formula	symmetry	system	theory	result	observed
Ba₄Nb₄O₁₁	P4/mmm, No. 123	-	r²SCAN with the coupling to phonons	γ (r2SCAN) 12.03 mJ/(mol K²)	-
AlTi2O5	Cmc21	-	r²SCAN+U	enthalpy of formation -3.3 eV per atom	-
ilmenite-type MgSnO₃	R3̄, No. 148	-	derived from AFQMC on cohesion (with the RPA's size correction)	electron correlation contribution to the cohesive energy 1.98 eV per atom	-
β-Be₃N₂	-	-	diffusion Monte Carlo on cohesion (with LDA's fixed nodes)	DMC cohesive energy 5.16 eV per atom	-
Zr3Cu3C	Fd-3m	(111) surface	r²SCAN	specific surface energy 1.9 J/m2	-
BaTi2O5	Pnma	-	r²SCAN+U	mean atomic volume 14 Å³ per atom	BaTi2O5 (C2): volume 12.70 Å³/atom (293 K, diffraction)
chalcopyrite LiAlTe₂	-	-	HSEsol	net spin moment 0.0 μB/atom	-
orthorhombic CaVO₃	-	-	derived from the RPA on the spins' coupling (on r²SCAN+U's orbitals)	RPA stabilisation of the most favourable antiparallel state with respect to the ferromagnet 37 meV per magnetic atom	-